crystal	symmetry	theory	remark	volume [Å³ per atom]	measured
orthorhombic zinc monoarsenide	-	B3LYP	-	20.9	volume = 19.46 Å³/atom (100 K, diffraction)
CeTe3 (cerium tritelluride)	Cmcm	DFT-PBEsol	-	29.9	CeTe3 (Ama2): volume = 31.13 Å³/atom (diffraction)
Sc5Si3	P6_3/mcm	optB86b-vdW	-	19.3	-
2H-molybdenum diselenide	-	revPBE+D3	-	18.9	-
KV4O10	Cmcm	MS2	-	13.3	volume = 13.26 Å³/atom (diffraction)
C14 Laves phase NbFe2	P6_3/mmc	optB86b-vdW	-	12.6	-
C15 HfZn2	-	BLYP	-	17.3	volume = 16.34 Å³/atom (diffraction)
EuRu4Sb12	Im-3	DFT (LDA)	-	22.9	-
α-ZrSi	Pnma	PET-OMATPES (a learned potential that was trained on r2SCAN), at its own relaxed structure and not DFT's	-	17.7	volume = 17.41 Å³/atom (diffraction)
hcp holmium	P6_3/mmc	DFT-HSE06	-	32.4	volume = 31.12 Å³/atom (diffraction)
Pb2O3 (lead sesquioxide)	P2_1/c	optB86b-vdW	-	15.7	volume = 15.28 Å³/atom (diffraction)
SrAuSi3	I4mm	RPBE	-	20.2	-
cubic Laves phase cerium dialuminide	-	DFT-PBE	-	21.0	volume = 21.74 Å³/atom (diffraction)
C11b tungsten disilicide	-	DFT-PBEsol	-	13.4	volume = 13.48 Å³/atom (diffraction)
TaCl4	C2/m	r2SCANh	-	26.2	volume = 24.57 Å³/atom (diffraction)
Li2In2GeS6	Cc	DFT (LDA)	-	21.3	volume = 22.29 Å³/atom (296 K, diffraction)
Cu3Au-type ScPt3	-	optB88-vdW	-	16.1	volume = 15.50 Å³/atom (diffraction)
LiNO3 (lithium nitrate)	R-3c	r2SCAN+rVV10	-	9.2	-
NaAsS2	P2_1/c	RPBE	it relaxed far from the starting structure	27.5	volume = 23.00 Å³/atom (diffraction)
CsNO3 (cesium nitrate)	P3_1	HSE06+D3	-	17.4	volume = 17.70 Å³/atom (diffraction)
Ba2ZnV2O8	P2_1/c	BEEF-vdW	-	16.1	volume = 15.12 Å³/atom (diffraction)
Pb2NbO2(SeO3)2Cl	P2_1	revTPSS	-	16.9	volume = 16.40 Å³/atom (293 K, diffraction)
FeO	Fm-3m	DFT-PBEsol	-	9.3	volume = 10.12 Å³/atom (298 K, diffraction)
hexagonal MnPtGa	-	PET-OMat (a learned potential that was trained on PBE), at its own relaxed structure and not DFT's	-	15.1	volume = 15.08 Å³/atom (diffraction)